Crystal, Space group, System, Theory, Result, observed
M'-yttrium tantalate, "P2/c, #13", +3% shear deformation between [010] and [100], optB88-vdW, calculated band gap 4.1 eV, "YTaO4 (P2/c): optical gap = 5.1 eV (at an unstated temperature, from absorption and luminescence, on a powder)"
CaSrNBr, "P-3m1, #164", -, SG4, bulk modulus 54 GPa, -
ScInPbI6, P312, -, GGA-PBEsol, bulk modulus 15 GPa, -
Mg3Hf4Zr2, P-1, at 1 GPa, HSE, calculated band gap 0.0 eV, -